[HSE06] Sn2Si3 in I-4m2: computed width of the largest electronic gap close to EF = 0.554 eV, computed HOMO-LUMO energy gap ΔEHL = 0.554 eV
[HSE06] InGaS3 in P61, Hf substituting for In, 1 in 6: computed width of the largest electronic gap close to EF = 2.386 eV, computed HOMO-LUMO energy gap ΔEHL = 0.513 eV, net spin magnetisation per cell = 1 μB, highest spin magnetic moment among all atomic sites = 0.360 μB [lab value: undoped InGaS3 (P61): band gap 2.73 eV (imaging spectroscopic ellipsometry)]
[SCAN] diamond (C), substitutional Ga dopant, 1-in-54 replacement (remark: doubtful: the moment doesn't fit the electron count, so bands are partly filled on this k-mesh): computed width of the largest electronic gap close to EF = 3.349 eV, computed HOMO-LUMO energy gap ΔEHL = 0.000 eV [lab value: undoped C (diamond, Fd-3m): band gap 5.4 eV (300 K)]
[HSE06+D3(BJ)] trigonal ordered In0.875Ga0.125Te0.375Se0.625 in P3m1, trigonal: computed width of the largest electronic gap close to EF = 0.675 eV, computed HOMO-LUMO energy gap ΔEHL = 0.675 eV
[HSE06] monoclinic Sr3Al2As4 in C2/c, monoclinic, Pb atom occupying an Al lattice site, 1-in-8 replacement: computed width of the largest electronic gap close to EF = 0.485 eV, computed HOMO-LUMO energy gap ΔEHL = 0.343 eV, net spin magnetisation per cell = 1 μB, highest spin magnetic moment among all atomic sites = 0.104 μB
[PBEsol] SnTeS4, Ta atom occupying a Sn lattice site in a sheet, 1-in-12 replacement: computed width of the largest electronic gap close to EF = 0.401 eV, computed HOMO-LUMO energy gap ΔEHL = 0.099 eV
[DD-r2SCANH] triclinic ZnIn2SSe3 in P1, triclinic: computed width of the largest electronic gap close to EF = 2.446 eV, computed HOMO-LUMO energy gap ΔEHL = 2.446 eV
[HSE06] delafossite LaCuO2, Eu atom occupying a La lattice site, 25% Eu doping (remark: doubtful): computed width of the largest electronic gap close to EF = 2.313 eV
[HSE06] Rb2ThSnS4 in P2/m, neutral Th interstitial, 32-atom cell: computed width of the largest electronic gap close to EF = 1.236 eV, computed HOMO-LUMO energy gap ΔEHL = 1.236 eV
[LDA] Sr4IrO6 in R-3c, Nb substituting for Ir, 1 in 4: computed width of the largest electronic gap close to EF = 1.616 eV, computed HOMO-LUMO energy gap ΔEHL = 0.000 eV
[DD-r2SCANH] tetragonal Ba4P2S in I41/amd, tetragonal, neutral interstitial F, supercell of 28 atoms (remark: doubtful: the k-mesh, or the interpolation on it, may be too coarse): computed width of the largest electronic gap close to EF = 1.491 eV
[LC-ωPBE] monoclinic ordered BeGeP0.5As1.5 in C2, monoclinic, Sn atom occupying a Ge lattice site, 1-in-8 replacement: computed width of the largest electronic gap close to EF = 5.716 eV, computed HOMO-LUMO energy gap ΔEHL = 5.716 eV
[MN15] Hg5ZnSeTe5 in P1 (remark: doubtful: the k-mesh, or the interpolation on it, may be too coarse): computed width of the largest electronic gap close to EF = 1.457 eV, computed HOMO-LUMO energy gap ΔEHL = 1.457 eV
[r2SCAN] trigonal ordered Na0.5Li0.5BeAs in P-3m1, trigonal: computed width of the largest electronic gap close to EF = 1.714 eV, computed HOMO-LUMO energy gap ΔEHL = 1.714 eV
[HSE06] PbFe2P4O14 in P-1, neutral Pb-on-Fe antisite (site 2 of 2), 42-atom cell (remark: not the ground state): computed width of the largest electronic gap close to EF = 1.798 eV, computed HOMO-LUMO energy gap ΔEHL = 1.185 eV, net spin magnetisation per cell = 16 μB, highest spin magnetic moment among all atomic sites = 4.224 μB
[HSE06] rhombohedral In5GaN6 in R3, rhombohedral: computed width of the largest electronic gap close to EF = 0.991 eV, computed HOMO-LUMO energy gap ΔEHL = 0.991 eV
[HSE06] cubic Mg2C in Fm-3m, cubic, Y atom occupying a Mg lattice site, 1-in-32 replacement (remark: doubtful: a missing or small moment may come from starting with too little spin, or none): computed width of the largest electronic gap close to EF = 1.399 eV, net spin magnetisation per cell = 0.000 μB, highest spin magnetic moment among all atomic sites = 0.000 μB
[PBEsol] trigonal CaZrTeO6 in P312, trigonal, H atom occupying an O lattice site, 1-in-18 replacement: computed width of the largest electronic gap close to EF = 1.833 eV, computed HOMO-LUMO energy gap ΔEHL = 0.000 eV
[HSE06] monoclinic SrZnB2O5 in C2, monoclinic, neutral B self-interstitial, supercell of 27 atoms (remark: doubtful): computed width of the largest electronic gap close to EF = 1.715 eV
[r2SCAN] monoclinic ordered Ga0.5Al0.5As0.25Sb0.75 in Pm, monoclinic, neutral Ga vacancy (site 2 of 4), supercell of 32 atoms: computed width of the largest electronic gap close to EF = 0.448 eV, computed HOMO-LUMO energy gap ΔEHL = 0.000 eV
[HSE06] orthorhombic ordered Cs0.75Rb0.25Br in Cmmm, orthorhombic, Se atom occupying a Br lattice site (next to 5 Cs and 1 Rb), 1-in-16 replacement: computed width of the largest electronic gap close to EF = 2.567 eV, computed HOMO-LUMO energy gap ΔEHL = 1.611 eV, net spin magnetisation per cell = 1 μB
[HSE06] triclinic Fe3Al2Si3 in P-1, triclinic, Au atom occupying an Al lattice site (15-fold site), 1-in-8 replacement: computed width of the largest electronic gap close to EF = 0.306 eV, computed HOMO-LUMO energy gap ΔEHL = 0.184 eV [lab value: undoped Fe3Al2Si3 (P-1): band gap 0.18 eV (polycrystal, Arrhenius plot of resistivity)]
[r2SCAN0] Cd2Hg2SeTe3 in Pmm2, neutral Te vacancy (site 1 of 2), 32-atom cell: computed width of the largest electronic gap close to EF = 2.139 eV, computed HOMO-LUMO energy gap ΔEHL = 2.139 eV
[DSH] orthorhombic MgAl2O4 in Cmcm, orthorhombic, Se atom occupying an Al lattice site, 1-in-12 replacement: computed width of the largest electronic gap close to EF = 4.207 eV, computed HOMO-LUMO energy gap ΔEHL = 4.207 eV, net spin magnetisation per cell = 1 μB, highest spin magnetic moment among all atomic sites = 0.333 μB